BLYP run on YbPb3 [Pm-3m] (remark: doubtful) finished: average electron speed at the Fermi level = 5.752 10⁵ m/s
r2SCAN+D3(BJ) run on trigonal Bi₄Sb₂Se₃Te₆ [P3m1] finished: length of lattice vector a = 4.268 Å, cell parameter along the c axis = 30.66 Å
HISS run on KAuBr₃, (100) film, ca. 11 Å thick, in the ordered crystal's own setting finished: computed min. direct gap = 1.081 eV
r2SCAN+D3(BJ)-ATM run on Au7Al5 [C2/m], Hg substituting for Al (12-fold site), 1 in 15 finished: D(E) averaged from about 0.4 eV below to about 0.4 eV above E_F = 0.258 states/eV per atom
DFT-HSE06 run on CdI2-type PdTe₂, Ga incorporated on the Pd sublattice (GaPd), 1/9 substitution finished: D(E) averaged from about 0.4 eV below to about 0.4 eV above E_F = 0.362 states/eV per atom
SevenNet-0 (machine-learned potential) run on orthorhombic RuIrCo₃ [Imm2] finished: lowest Γ-point phonon frequency excluding acoustic modes (imaginary reported as negative) = 68.17 cm⁻¹
DFT-r2SCAN run on cubic Ni₂CuSn [Fm3̄m] finished: D(E) averaged from about 0.4 eV below to about 0.4 eV above E_F = 0.559 states/eV per atom
DFT (LDA) run on Sc6S5 [C2/m], (110) surface, 5.2 Å film finished: vacuum work function = 3.04 eV
DFT-PBEsol run on Cu3SbTe4 [I-42m], (100) surface, 6.0 Å film finished: vacuum work function = 4.94 eV
DFT-PBEsol run on AlSeO4F [P-1], neutral Al vacancy (site 1 of 2), 28-atom cell, from the pure elements finished: formation energy = 14.18 eV
DFT-HSE06 run on perovskite CaPbO₃ finished: length of lattice vector a = 5.878 Å, lattice constant b = 8.151 Å, cell parameter along the c axis = 5.651 Å, crystal density = 7.243 g/cm^3, ⟨d_NN⟩ = 2.194 Å, shortest nearest-neighbor distance = 2.154 Å; vs measured: a = 5.888 Å (powder, neutron diffraction, on the paper's own axes)
DFT-PBEsol run on tetragonal K₂MnI₅ [I4mm], neutral vacant Mn site (VMn), supercell of 32 atoms finished: total spin magnetic moment of the cell = 13 μB, largest atomic spin magnetic moment = 4.140 μB